First-principles data

With DFT (PBEsol), we obtain for CaSiH (space group R3̄m) a resistivity at 300 K of a square wire 8 nm wide of 56.3 μΩ cm.
Calculations on BiKTeS (space group R3m) with hybrid DFT (HSE06) yield a theoretical least direct gap of 2.06 eV.
With DFT (r2SCAN), we obtain for TlLuF6 (space group R-3) a static dielectric constant of 8.
Calculations on HgPbF₆ (space group R3̄) with DFT (r2SCAN) yield a density of 6.78 g/cm³, an energy above competing phases of -11 meV/atom and a cohesive energy of 2.97 eV/atom.
Calculations on NaCl-type protactinium nitride with DFT (r2SCAN) yield a formation energy of -1.8 eV per atom.
With r²SCAN, averaged at 300 K, we obtain for 3R-ZrCl2 (space group R3m) a mean hole mass of 0.70 mₑ.
Calculations on Cs2TlAsO3 (space group R3m) (temperature: 300, carriers: holes, doping: 19) with AMSET in r²SCAN with spin-orbit coupling yield a mobility of holes at 300 K by AMSET of 17 cm²/(V s), a Seebeck coefficient with 10¹⁹ holes per cm³ at 300 K by AMSET of 196 μV/K and a peak power factor with holes at 300 K by AMSET of 3.1 μW/(cm K²).
Calculations on AgCsTe (space group P6₃/mmc) with DFT (r2SCAN) yield a net magnetic moment of 0.0 μB per atom.
With DFT (r2SCAN), we obtain for BeAu (space group Pm3̄m) a net magnetic moment of 0.0 μB per atom.
With DFT (r2SCAN), we obtain for Th₂Se₅ (space group Pbcn) a density of 8.25 g/cm³, an energy above competing phases of -5 meV/atom and a cohesive energy of 5.28 eV/atom. Measurements on Th2Se5 (tetragonal, P42/nmc) find a density of 8.21 g/cm³ (directly measured, not X-ray).
With hybrid DFT (HSE06), we obtain for potassium niobium oxide (KNbO₃) (space group R3̄) a volume of 18 Å³ per atom. In the lab, KNbO3 (P4mm) shows a volume of 12.98 Å³/atom (diffraction).
Calculations on Zr₃CCl₄ (space group P3m1) with DFT (r2SCAN) yield a spin polarisation of the current, negative for the minority spin of 0.0 %, a lowest plasma frequency of any direction of 0.12 eV, a highest plasma frequency of any direction of 2.73 eV, a resistivity times mean free path of 54.0 10⁻¹⁶ Ω m², a resistivity times mean free path, along the best axis of 36.1 10⁻¹⁶ Ω m² and a root-mean-square Fermi velocity of 4.25 10⁵ m/s.
With hybrid DFT (HSE06), we obtain for CdTlLiO₃ (space group Imm2) a theoretical band gap of 1.0 eV.
With r²SCAN, with a core hole, we obtain for Ta₇Cu₃O₁₉ (space group P6₃/m) (element: O) a mean O 1s binding energy with a core hole of 529.86 eV and a range of the O 1s binding energies over the sites of 0.55 eV.
With HSE06+D3, we obtain for ScCuTe₂ (space group P2/m) a net magnetic moment of 0.0 μB per atom.
Calculations on β-Pd₂As with anisotropic Eliashberg theory in PBEsol yield a superconducting temperature by anisotropic Eliashberg theory of 3.2 K. Experimentally, it has a superconducting temperature of 1.7 K (high-temperature phase, C22).
With r²SCAN, from the optical spectrum, we obtain for ScZr2S4 (space group P2/m) a plasma energy of the free electrons of 4.70 eV.
With DFT (PBEsol), we obtain for AuAsTe₄ (space group P2/m) a theoretical band gap of 0.0 eV.
With DFT (LDA), we obtain for ScCo2Si2 (space group I4/mmm) a net magnetic moment of 0.0 μB per atom.
Calculations on LaTiN2 (space group P4/nmm) with DFT (r2SCAN) yield a volume of 14 Å³ per atom.
With r²SCAN+rVV10, we obtain for Rb2K2CdP2 (space group R-3m) a volume of 38 Å³ per atom.
Calculations on NaBaPt2P2 (space group P-6m2) (wavelength: 532, thickness: 10) with DFT (PBEsol) yield a least plasma energy over polarisations of 1.62 eV, a ratio of the second-greatest to the greatest of the three principal plasma energies of 1, a reflectance at 532 nm of 59 %, a plasmonic quality −ε1/ε2 at 532 nm of 1.13, a lightness L* of 81 and a redness a* of -9.
Calculations on LaSbTe (space group I4/mmm) with r²SCAN+rVV10 yield a density of 6.92 g/cm³, an energy above competing phases of 15 meV/atom, a cohesive energy of 4.66 eV/atom and a states at Fermi level of 0.20 per eV per atom.
Calculations on Pb₆MoO₁₂B₂ (space group Cmcm) with r²SCAN+rVV10 yield a net magnetic moment of 0.0 μB per atom.